Calculated properties

compound, symmetry, case, method, remark, result, measured
trigonal WMoSTe3, "P3m1, no. 156", "neutral missing S atom, under +2.4% of biaxial strain in the (0001) plane (on the ordered crystal's own axes), 24-atom cell, from the pure elements", SevenNet-0 (machine-learned potential), doubtful: it includes the strain energy of another functional's geometry, formation energy 2.88 eV, -
trigonal Mo2S3Se, "P-3m1, no. 164", "Se-site Te, 1 in 6", LDA, doubtful: it includes the strain energy of another functional's geometry, energy of substitution 0.96 eV, -
face-centered cubic ruthenium metal, -, "neutral interstitial Ru, 36-atom cell", r²SCAN, -, max. displacement of host atoms 1.083 angstrom, -
aluminum antimonide, -, "thin film exposing the (110) face, about 8 Å thick", PBEsol, -, cell parameter a 4.206 angstrom; b 5.220 angstrom; mean nearest-neighbour distance 2.740 angstrom; distance between the outermost atomic planes 7.179 angstrom, -
HfTiSi6O16, C2, -, r²SCAN, -, computed band gap 5.02 eV, -
brucite-type H2NiO2, -, "freestanding sheet, 2 layers", HSE06, -, ionization potential 4.20 eV, -
cubic Si4C3Ge, "P-43m, no. 215", "Si-site Ga, 1 in 32", r2SCAN+D3(BJ), -, electronic density of states near the Fermi level (within about 0.4 eV) 0.125 states/eV per atom, -
trigonal CdHgZnS3, "P3m1, no. 156", "Cd-site Ag (site 2 of 2), 16.7% Ag", r²SCAN, -, cell parameter a 4.016 angstrom; lattice parameter c 20.12 angstrom; mean distance between the dopant and its 4 nearest neighbours 2.501 angstrom; per-atom volume change ΔV/V0 -0.856 %, -
alpha-Ga4GeO8, C2/m, "Sn substituting for Ga (6-fold site), 1 in 8", LDA, -, computed max. energy gap near EF 1.618 eV; computed HOMO-LUMO gap 0.000 eV, -
monoclinic HfPtS4, "P2/m, no. 10", -, PBE+D3(BJ), -, formation enthalpy -0.99 eV atom⁻¹, -
tetragonal CoAu(110) surface, "P4/mmm, no. 123", 9.8 Å film, PBE, -, net spin moment 0.92 μB/atom, -
zinc-blende gallium(III) nitride(110) surface, "F-43m, no. 216", 11.1 Å film, PBE+D3(BJ), -, computed band gap 1.60 eV, "bulk GaN (β, F-43m): band gap = 3.23 eV (300 K, direct)"
K2GeF6, P-3, "neutral F vacancy, 27-atom cell, from the pure elements", SevenNet-0+D3(BJ) (machine-learned potential), -, formation energy 4.32 eV, -
cubic HfZrMo4, "F-43m, no. 216", -, SevenNet-0 (machine-learned potential), -, formation enthalpy -0.26 eV atom⁻¹, -
Si3GeO8, C2, -, PBEsol, doubtful: it includes the strain energy of another functional's geometry, formation enthalpy -2.58 eV atom⁻¹, -
orthorhombic Ga2Al3P3As2(100) surface, "Imm2, no. 44", 7.9 Å film, PBE, -, mean nearest-neighbour distance 2.376 angstrom; film thickness (nucleus to nucleus) 6.589 angstrom; minimum distance between any two atoms 2.338 angstrom, -
trigonal InGaAlN3(11-20) surface, "P3m1, no. 156", 9.9 Å film, PBE, -, mean nearest-neighbour distance 1.928 angstrom; film thickness (nucleus to nucleus) 8.940 angstrom; minimum distance between any two atoms 1.798 angstrom, -
rhombohedral MgCdS2, "R-3m, no. 166", "neutral missing Mg atom, 28-atom cell", PBE, -, computed max. energy gap near EF 1.721 eV; computed HOMO-LUMO gap 0.000 eV, -
Zn4TeS3, P-43m, -, PBEsol, doubtful, ε(0) 10.1, -
monoclinic TaW(010) surface, "P2/m, no. 10", 6.8 Å film, EAM (force field), -, surface energy per unit area 2.26 J/m², -
Sb2Se3, Pnma, "sheet, 2 layers", r2SCAN0, -, ionization potential 5.72 eV, "Sb2Se3 (orthorhombic, Pbnm setting, Pnma): ionisation energy = 5.13 eV ((100) face, XPS valence band edge and secondary electron cut-off)"
hexagonal boron phosphide, "P6_3/mmc, no. 194", "freestanding sheet, 1 layer", PBEsol, -, EA 4.31 eV, -
monoclinic Cs2KRbS6, "Cm, no. 8", -, PBEsol+D3, -, electron effective mass m* 0.61 m_0, -
nickel, -, -, LDA, -, net spin moment 0.56 μB/atom, saturation moment per atom = 0.6 μB (bulk value)
trigonal CrSeTe, "P3m1, no. 156", "freestanding sheet, 2 layers", rev-vdW-DF2, doubtful, E_vac − EF 5.19 eV, -
hexagonal SrPdPt4, "P-6m2, no. 187", -, PBEsol, -, electronic density of states near the Fermi level (within about 0.4 eV) 0.681 states/eV per atom; SrPt5–SrPd5 mixing energy (P6/mmm endmembers as reference) -29.42 meV per atom, -
Ba2LaNbO6, C2/m, "(010) surface, 12.1 Å film", PBEsol, -, surface energy per unit area 1.00 J/m², -
ZrCoH3, Cmcm, "(010) surface, 15.4 Å film", PBEsol, -, E_vac − EF 4.81 eV, -
tetragonal SrAg2Sn2, "I4/mmm, no. 139", -, vdW-DF2, -, average volume per atom 29.6 A^3/atom, volume = 25.58 Å³/atom (diffraction)
monoclinic Li2CS3, "C2/c, no. 15", -, PBEsol, -, average volume per atom 19.1 A^3/atom, -
β-TaNO(001) surface, "P2_1/c, no. 14", 5.2 Å film, vdW-DF-C09, -, EA 4.59 eV, -
trigonal SnGe4Si(11-20) surface, "P3m1, no. 156", "4.1 Å film, hydrogen-capped", r2SCAN+D3(BJ)-ATM, -, EA 2.88 eV, -